rev-vdW-DF2 gives WS2 [Pa-3] (at 3 GPa) a cell volume per atom of 16.8 Å3/atom. Experimentally, WS2 (R3m) at ambient pressure has a volume of 17.74 Å³/atom (diffraction).
SevenNet-0 (machine-learned potential) gives ordered In$_{0.75}$Al$_{0.25}$Sb$_{0.75}$As$_{0.25}$ [Pmmm, no. 47] (+0.8% strain applied along the [100] axis) a cell volume per atom of 26.6 Å3/atom.
PBE predicts that MnFeAs [P4/nmm] (+3% uniaxial strain along [110]) has a net magnetization of 0.00 μB/atom.
PET-OMat-S (machine-learned potential) predicts that InN [P-6m2] has an energy difference ΔE with respect to the wurtzite phase of 547.7 meV atom⁻¹.
PBE gives InGaSb2 [P3m1] (-1.5% uniaxial strain along [1-100]) a cell volume per atom of 33.0 Å3/atom.
PBE gives cubic perovskite SrVO$_3$ (magnetic moments reversed on every other (111) plane) (remark: doubtful) a net magnetization of 0.00 μB/atom.
r2SCAN predicts that lithium cobalt arsenate [Pnma, no. 62] has a net magnetization of 0.00 μB/atom.
rVV10 predicts that WSnSe$_4$ [P3m1, no. 156] has a cell volume per atom of 24.7 Å3/atom.
GFN1-xTB (tight binding) gives zinc-blende SiGe [F-43m] a G$_H$ of 38.98 GPa, a Young's modulus (Voigt–Reuss–Hill average) of 99.93 GPa, an energy relative to the Cm phase of 18.43 meV atom⁻¹, a Poisson's ratio ν$_H$ in the Hill approximation of 0.282 and an empirically estimated Vickers hardness of 5.886 GPa.
HSE06@PBE predicts that ordered AlTe$_{0.5}$Se$_{0.25}$S$_{0.25}$ [P31m, no. 157] has a theoretical bandgap energy of 1.48 eV.
HSE06 gives hexagonal Ge$_2$Sb$_2$Te$_5$ [P-3m1, no. 164] (-1% biaxial strain parallel to (0001)) a theoretical bandgap energy of 0.51 eV. Measurements on unstrained Ge2Sb2Te5 (hexagonal, P-3m1) find an optical gap of 0.5 eV.
rSCAN gives Ti$_3$Ir$_3$GeSi$_2$ [P-6, no. 174] (-1% biaxial strain parallel to (0001)) a density of states within about 0.2 eV of the Fermi energy of 0.595 states/eV per atom.